Calculated properties

## CuSnO2 (No. 99), at 2 GPa
rev-vdW-DF2 results
density of states within about 0.2 eV of the Fermi energy: 0.452 states/eV per atom
average Fermi velocity: 3.355 10⁵ m/s

## ordered W0.5Mo0.5OS (No. 187), -1% biaxial strain in the (0001) plane
DFT-PBE results
density of states within about 0.2 eV of the Fermi energy: 0.103 states/eV per atom

## RuCoNiSi6 (No. 107)
DFT-PBEsol results
density of states within about 0.2 eV of the Fermi energy: 0.394 states/eV per atom

## ordered Ta0.2Nb0.8N (No. 166), at 8 GPa
DFT (LDA) results
density of states within about 0.2 eV of the Fermi energy: 0.445 states/eV per atom

## Ti2TaHfSi4 (Pmmm), +2% biaxial strain in the (001) plane
DFT (LDA) results
density of states within about 0.2 eV of the Fermi energy: 0.575 states/eV per atom

## HfTa (No. 166), on the lattice of TiTa
DFT-PBEsol results
density of states within about 0.2 eV of the Fermi energy: 1.206 states/eV per atom
average Fermi velocity: 5.777 10⁵ m/s

## HgGeO3 (R32)
PBE+D3(BJ) results
remark: doubtful
density of states within about 0.2 eV of the Fermi energy: 0.035 states/eV per atom

## LiZnH2 (No. 123), on the lattice of AgZnH2
DFT (LDA) results
density of states within about 0.2 eV of the Fermi energy: 0.201 states/eV per atom
average Fermi velocity: 9.198 10⁵ m/s

## PtNiGeSi (No. 31)
DFT-PBE results
density of states within about 0.2 eV of the Fermi energy: 0.313 states/eV per atom

## SnNaTeSe (R3m), at 8 GPa
DFT-PBEsol results
density of states within about 0.2 eV of the Fermi energy: 0.330 states/eV per atom
average Fermi velocity: 5.783 10⁵ m/s

## Pb2TiCrO6 (P4/mmm)
DFT-PBE results
density of states within about 0.2 eV of the Fermi energy: 0.315 states/eV per atom
spin polarisation near the Fermi level: 100 %
largest local magnetic moment (spin contribution): 1.955 μ_B

## RuCoNi (No. 8), +2.4% biaxial strain in the (100) plane
revTPSS results
density of states within about 0.2 eV of the Fermi energy: 1.320 states/eV per atom
spin polarisation near the Fermi level: -15.23 %
largest local magnetic moment (spin contribution): 1.619 μ_B
strain energy: 12.56 meV atom⁻¹
average in-plane normal stress (+ tensile, − compressive): 6.865 GPa

## Zr2CN (No. 166), +3% biaxial strain in the (0001) plane, other dimensions held
LAK results
density of states within about 0.2 eV of the Fermi energy: 0.252 states/eV per atom
average Fermi velocity: 8.204 10⁵ m/s

## V2MoRu (No. 225), at 6 GPa
WC results
density of states within about 0.2 eV of the Fermi energy: 0.531 states/eV per atom

## Co (No. 225)
DFT-PBE results
density of states within about 0.2 eV of the Fermi energy: 1.163 states/eV per atom
average Fermi velocity: 3.775 10⁵ m/s
spin polarisation near the Fermi level: -73.83 %
Hill shear modulus: 103.0 GPa
isotropic Young's modulus in the Voigt–Reuss–Hill (VRH) scheme: 264.7 GPa
elastic tensor component C11: 289.2 GPa
measured: Young's modulus 199.7 GPa (β (fcc), 298 K), C11 225 GPa (298 K); Co (P63/mmc): shear modulus 79.3 GPa

## tetragonal La2CoO4 (I4/mmm), +2% biaxial strain in the (110) plane, other dimensions held
DFT-PBE results
density of states within about 0.2 eV of the Fermi energy: 0.466 states/eV per atom
spin polarisation near the Fermi level: -66.39 %
largest local magnetic moment (spin contribution): 1.823 μ_B
strain energy: 9.701 meV atom⁻¹
average in-plane normal stress (+ tensile, − compressive): 5.302 GPa
measured: unstrained La2CoO4 (Cmce): ordered moment 2.9 μB (for Co)

## WMoCuAl5 (No. 123), +1.5% shear strain between [110] and [001]
DFT-PBEsol results
density of states within about 0.2 eV of the Fermi energy: 0.118 states/eV per atom
strain energy: 1.127 meV atom⁻¹
stress in shear: 1.672 GPa

## SrPdGa3 (Cmcm), +2% uniaxial strain along [100]
DFT (r2SCAN) results
density of states within about 0.2 eV of the Fermi energy: 0.276 states/eV per atom
strain energy: 2.188 meV atom⁻¹
axial stress under uniaxial loading (tensile positive): 1.652 GPa

## In2Sb2AlP5 (No. 8)
DFT-PBEsol results
density of states within about 0.2 eV of the Fermi energy: 0.137 states/eV per atom

## PdRuSi (No. 189), +2% biaxial strain in the (0001) plane, other dimensions held
DFT-PBEsol results
density of states within about 0.2 eV of the Fermi energy: 0.919 states/eV per atom
spin polarisation near the Fermi level: -7.67 %
largest local magnetic moment (spin contribution): 0.241 μ_B
average in-plane normal stress (+ tensile, − compressive): 9.322 GPa

## TaMoNi6 (No. 187), at 2.5 GPa
DFT-PBE results
density of states within about 0.2 eV of the Fermi energy: 0.677 states/eV per atom

## ordered Ga0.5Al0.5Bi (No. 156), -2.4% uniaxial strain along [0001]
rSCAN results
remark: doubtful: the k-mesh, or the interpolation on it, may be too coarse
density of states within about 0.2 eV of the Fermi energy: 0.029 states/eV per atom

## Fe4PbSi3 (No. 146)
DFT-PBEsol results
density of states within about 0.2 eV of the Fermi energy: 0.869 states/eV per atom
spin polarisation near the Fermi level: -74.57 %
largest local magnetic moment (spin contribution): 1.499 μ_B

## VSnSe4, 2D form, +1% uniaxial strain in its plane, at right angles to a shortest lattice vector
DFT-PBE results
density of states within about 0.2 eV of the Fermi energy: 0.469 states/eV per atom

## ordered Sn0.5Ge0.5 (No. 216)
DFT (LDA) results
density of states within about 0.2 eV of the Fermi energy: 0.044 states/eV per atom

## fcc Ni
DFT-PBE results
density of states within about 0.2 eV of the Fermi energy: 1.637 states/eV per atom
average Fermi velocity: 2.903 10⁵ m/s
spin polarisation near the Fermi level: -79.05 %
Hill shear modulus: 94.88 GPa
isotropic Young's modulus in the Voigt–Reuss–Hill (VRH) scheme: 245.2 GPa
elastic tensor component C11: 275.3 GPa
measured: shear modulus 79 GPa (fcc, polycrystal), Young's modulus 214 GPa (293 K), C11 246.5 GPa (fcc)

## half-Heusler MgNiBi, at 2 GPa
DFT (LDA) results
density of states within about 0.2 eV of the Fermi energy: 0.482 states/eV per atom
average Fermi velocity: 6.665 10⁵ m/s

## Zr2W3N5 (No. 166)
DFT-PBEsol results
density of states within about 0.2 eV of the Fermi energy: 0.497 states/eV per atom

## rock-salt NbC (Fm-3m)
DFT-PBEsol results
density of states within about 0.2 eV of the Fermi energy: 0.358 states/eV per atom
average Fermi velocity: 8.246 10⁵ m/s
Hill shear modulus: 215.3 GPa
isotropic Young's modulus in the Voigt–Reuss–Hill (VRH) scheme: 528.3 GPa
elastic tensor component C11: 715.5 GPa
elastic tensor component C12: 125.2 GPa
measured: shear modulus 188 GPa (B1, 300 K), Young's modulus 580 GPa, C11 620 GPa (rock salt, single crystal), C12 200 GPa (rock salt, single crystal)

## L10 FeNi
LDA (VWN) results
density of states within about 0.2 eV of the Fermi energy: 0.699 states/eV per atom
average Fermi velocity: 4.224 10⁵ m/s
spin polarisation near the Fermi level: -21.40 %
largest local magnetic moment (spin contribution): 2.472 μ_B
measured: Fe0.5Ni0.5 (alloy, Fm-3m): ordered moment 2.6 μB (for Fe, neutron diffraction and magnetometry)

## Nb2CN (No. 123)
DFT (r2SCAN) results
density of states within about 0.2 eV of the Fermi energy: 0.431 states/eV per atom
average Fermi velocity: 7.976 10⁵ m/s

## Ni3Cu3Sn2 (R3m), at 3 GPa
WC results
density of states within about 0.2 eV of the Fermi energy: 0.452 states/eV per atom